Computed values

compound  space group  system  theory  remark  computed bandgap [eV]  lab value
HP3-silicon disulfide  -  ε = -4.5% along [001], all other strain components zero  HSEsol  -  4.0  -
ordered MgAuAl0.25Ga0.75  P-43m  -  r2SCAN  -  0.0  -
Tl2PdCl3Br  Amm2  under uniaxial strain of +1.6% in the [001] direction  DSH+SOC  -  3.3  -
PtNi3  R-3m  sheared by +4.5% between the [1-100] and [0001] axes  HISS  doubtful: the cell isn't fully relaxed  0.0  -
Li2CdSnBr6  R3  +1.5% biaxial strain in the (10-10) plane, other dimensions held  GLLB-SC  -  3.7  -
ordered AgBTe0.5SSe0.5  C2  +1.2% isotropic strain within the (001) plane  MN15-L  -  1.6  -
lithium oxide (Li2O)  Fm-3m  (110) plane strained biaxially by -4.5%, remaining dimensions unchanged  MN15-L  -  5.5  unstrained Li2O (Fm-3m): optical gap 6.6 eV (optical absorption)
WSn2S2Se4  P3m1  -  HSE06  -  0.0  -
KCu2BiCl6  R-3  -  PBEsol  -  2.1  -
ordered Hf0.5Zr0.5Ta0.5Nb2.5S6  P1  -  LDA  -  0.4  -
ordered In0.25Ga0.75P0.5Sb0.5  P-4m2  -  r²SCANh+SOC  -  0.7  -
ordered Pb2ZnSe1.5Te1.5  Cm  -  HSE06  -  0.9  -
antiperovskite Ca3AuN  -  under uniaxial strain of +2.4% in the [001] direction  HSE06  -  0.0  -
Be2Si2PSb3  C2  on the lattice of Be2Si2PAs3  HSE06  -  0.7  -
Pb2CdSSe2  Imm2  -  r2SCAN  -  0.7  -
ordered Sr2LaAl0.5In0.5O  I4/mmm  -  HISS  -  0.0  -